Formula & Space group & System & experiment & Method & Result \\
\hline
Pd-Cu-Au-Sn compound PdCuAuSn & F$\bar{4}$3m, no. 216 & at 5 GPa & - & DFT-LDA & DOS within ~0.2 eV of E$_F$ 0.372 states/eV per atom; average band velocity magnitude at E$_F$ 8.876 10⁵ m/s \\
iron oxide FeO & P4$_2$/mmc, no. 131 & on the lattice of CuO & FeO (Fm-3m): ordered moment 4.03 μB (for Fe, for the composition Fe₀.₉₉O, at 8 K, by neutron diffraction, on a powder) & DFT (r2SCAN) & DOS within ~0.2 eV of E$_F$ 0.340 states/eV per atom; average band velocity magnitude at E$_F$ 2.472 10⁵ m/s; spin polarization near E$_F$ -89.66 %; largest local spin magnetic moment μ$_{spin}$ 3.680 Bohr magnetons \\
vanadium tantalum silicide VTaSi$_2$ & Pmmm, no. 47 & at 10 GPa & - & DFT (PBE) & DOS within ~0.2 eV of E$_F$ 0.569 states/eV per atom \\
sodium titanium sulfide NaTiS$_2$ & R$\bar{3}$m, no. 166 & on the lattice of NaCrS2 & - & DFT (PBEsol) & DOS within ~0.2 eV of E$_F$ 0.612 states/eV per atom; average band velocity magnitude at E$_F$ 2.902 10⁵ m/s; spin polarization near E$_F$ 20.20 %; largest local spin magnetic moment μ$_{spin}$ 0.309 Bohr magnetons \\
PtRhCo2 & R-3m & - & - & SCAN & DOS within ~0.2 eV of E$_F$ 1.068 states/eV per atom; average band velocity magnitude at E$_F$ 3.572 10⁵ m/s; spin polarization near E$_F$ -67.79 %; largest local spin magnetic moment μ$_{spin}$ 2.139 Bohr magnetons \\
strontium titanium zinc oxide Sr$_2$TiZnO$_6$ & P4/mmm, no. 123 & - & - & TPSS & DOS within ~0.2 eV of E$_F$ 0.685 states/eV per atom \\
Mo-Re compound Mo$_2$Re & Fmmm, no. 69 & +1% biaxial strain in the (001) plane & - & LDA (VWN) & DOS within ~0.2 eV of E$_F$ 0.893 states/eV per atom; average band velocity magnitude at E$_F$ 6.482 10⁵ m/s \\
TaNb3 & Pm-3n & on the lattice of TaMo3 & - & DFT (PBE) & DOS within ~0.2 eV of E$_F$ 1.286 states/eV per atom \\
CoIr3Ni2Si3 & P3m1 & - & - & DFT (r2SCAN) & DOS within ~0.2 eV of E$_F$ 0.618 states/eV per atom; spin polarization near E$_F$ -31.28 %; largest local spin magnetic moment μ$_{spin}$ 2.206 Bohr magnetons \\
Ni2AsSb & P-6m2 & at 6 GPa & - & PBEsol+SOC & DOS within ~0.2 eV of E$_F$ 0.478 states/eV per atom; average band velocity magnitude at E$_F$ 5.958 10⁵ m/s \\
Al-Ag compound AlAg$_3$ & Pm$\bar{3}$m, no. 221 & - & - & r2SCAN+rVV10 & DOS within ~0.2 eV of E$_F$ 0.286 states/eV per atom; average band velocity magnitude at E$_F$ 12.46 10⁵ m/s \\
Re2S3Te & P3m1 & - & - & DFT (r2SCAN) & DOS within ~0.2 eV of E$_F$ 0.570 states/eV per atom; spin polarization near E$_F$ 28.35 %; largest local spin magnetic moment μ$_{spin}$ 0.637 Bohr magnetons \\